compound  space group  system  method  remark  result  experiment
Ag2CoMnO4  I-4m2  -  GGA-PBEsol  -  mass density 7.415 g/cm^3; mean nearest-neighbor separation 1.963 angstrom; a 4.364 angstrom; lattice parameter c 9.258 angstrom; mean Ag-site bond distance (CN = 6) 2.401 angstrom  -
TaIrCo2  P4/mmm  -  revPBE  -  DOS within ~0.2 eV of EF 0.835 states/eV per atom; average electron speed at the Fermi level 2.983 10⁵ m/s  -
InSc2N3  P3m1  -  mBJ  doubtful  hole eff. mass (directional harmonic avg.) 0.803 mₑ  -
α-CuInSe2  -  -  LDA  without LO-TO splitting  highest-frequency Γ mode without LO–TO splitting 220 cm⁻¹  highest zone-centre phonon 212 cm⁻¹ (unpolarised far-infrared reflectivity)
ordered Sn1.5Si1.5P4  P-6  -  PET-OMat-S (machine-learned potential)  -  bulk elastic modulus 49 GPa  -
Cs2Au2I3Cl3  Fmm2  -  PBE0@PBE  -  calculated lowest direct bandgap 2.311 eV  -
ordered Sn0.5Ge0.1Si0.4  Imm2  -3% (001) biaxial strain, out-of-plane dimension fixed  PW91  -  calculated band gap 0.27 eV  -
ordered W0.5Mo0.5Se2  -  2D sheet, uniaxially strained by +2.4% along a shortest lattice vector, transverse dimensions unchanged  GGA-PBEsol  -  energy difference ΔE with respect to the unstrained lattice 6.228 meV atom⁻¹; uniaxial membrane stress (negative in compression) 2.687 N/m  -
FeCl2  Fm-3m  -  rev-vdW-DF2  not the ground state  average volume per atom 19.3 Å³ per atom  FeCl2 (R-3m): volume 21.91 Å³/atom (diffraction)
AgGaSSe  C2  C2 order  HSE  doubtful: it includes the strain energy of another functional's geometry  energy relative to the I212121 ordering 2.428 meV atom⁻¹  -
MnFe2Ni  P3m1  -  GGA-PBE  doubtful  Drude plasma energy ħω_p along the c axis 4.038 eV; ρ0λ averaged over transport directions 5.874 10⁻¹⁶ Ω m²; resistivity–mean free path product in the basal plane 5.104 10⁻¹⁶ Ω m²; c-axis resistivity scaling figure of merit (ρ0λ) 8.412 10⁻¹⁶ Ω m²  -
LiCaGa  P-6m2  -  PET-OMat-S (machine-learned potential)  -  bulk elastic modulus 26 GPa  -
LiGaAs2O7  C2  -  vdW-DF-C09  -  average volume per atom 11.6 Å³ per atom  -
InGaNAs  P3m1  ε_[0001] = +1.2%, uniaxial  PET-OMAD-S (machine-learned potential)  -  energy difference ΔE with respect to the unstrained lattice 1.377 meV atom⁻¹; axial stress under uniaxial loading (tensile positive) 1.854 GPa  -
RuNi2Cu2  C2/m  (100)-plane biaxial strain: -3%  CHGNet 0.3.0 (machine-learned potential)  -  energy difference ΔE with respect to the unstrained lattice 17.32 meV atom⁻¹; avg. in-plane stress (+ = tension) -8.182 GPa  -
Hf2ZrTiO8  Pmm2  at 4.5 gigapascals  r²SCAN  doubtful  me* 2.86 mₑ  -